First-principles data

WNbO4 (Pmmm), on the lattice of WIrO4; DFT (PBE); mean NN distance 1.973 angstrom; Nb-site bond length averaged over the 6 nearest neighbours 2.028 angstrom
LaLuO2S (P3m1), -0.75% biaxial strain in the (0001) plane; SevenNet-l3i5 (machine-learned potential); lowest zone-center optical phonon frequency (negative if imaginary) 41.51 cm⁻¹
ordered HfS0.5Se1.5 (P3m1, no. 156); DFT (LDA) (remark: doubtful: the gap is so narrow that the bands may be crossed or inverted); computed Eg^dir 1.075 eV [expt.: HfS0.5Se1.5 (alloy, P-3m1): band gap 1.35 eV (300 K, optical absorption edge)]
B2PN, two-dimensional crystal, strained -3% along both in-plane axes; HSE03; ionisation energy 4.90 eV
SnSSe, two-dimensional crystal, strained +1% along both in-plane axes; DFT (PBEsol); lowest zone-center optical phonon frequency (negative if imaginary) 133.6 cm⁻¹
K2RbBiCl6 (Fm-3m, no. 225), at 1.5 GPa; DFT (PBEsol); atomic volume 34.3 Å³ per atom
rubidium silicofluoride (Fm-3m, no. 225), in the unit cell of K2SiF6; DFT (PBEsol) (remark: without LO-TO splitting); highest-frequency Γ mode without LO–TO splitting 729 cm⁻¹ [expt.: unstrained Rb2SiF6 (Fm-3m): highest zone-centre phonon 732 cm⁻¹ (powder, infrared absorption in Nujol mull)]
In3Ga3As5Sb (Cm, no. 8), +2.25% axial strain in the [010] direction; PET-MAD-S 1.6 (machine-learned potential); strain energy per atom 3.121 meV per atom; uniaxial stress σ (positive in tension) 1.714 GPa
ordered Zr0.25Ti0.75O2 (C222, no. 21), +3% biaxial strain parallel to (010), zero out-of-plane strain; LDA+U; strain energy per atom 31.36 meV per atom; average in-plane stress (σxx + σyy)/2 (tensile > 0) 12.81 GPa
sodium trifluorozincate (Cmcm, no. 63), at 16 GPa; DFT (PBE); atomic volume 10.2 Å³ per atom [expt.: NaZnF3 (Pnma) at ambient pressure: volume 11.72 Å³/atom (293 K, diffraction)]
VNb2TaO8 (P2/m); DFT (PBE); largest local magnetic moment (spin contribution) 0.164 μB
ScTaO4 (P21), +1% uniaxial strain along [100]; DFT (PBE) (remark: doubtful); average electron effective mass 2.75 m_0
CaAg2GeO4 (I-42m, no. 121), +2.4% axial strain in the [100] direction; DFT (PBEsol) (remark: doubtful: the gap is so narrow that the bands may be inverted); average electron effective mass 0.21 m_0
CdHgPCl (Pmm2, no. 25), (010) in-plane biaxial strain of -2.4%; DFT (PBE); atomic volume 28.4 Å³ per atom
strontium tin oxide (Imma, no. 74); DFT (PBEsol) (remark: without LO-TO splitting); highest-frequency Γ mode without LO–TO splitting 729 cm⁻¹
Ba2PbHfO6 (P4/mmm, no. 123); SevenNet-0+D3(BJ) (machine-learned potential); atomic volume 15.3 Å³ per atom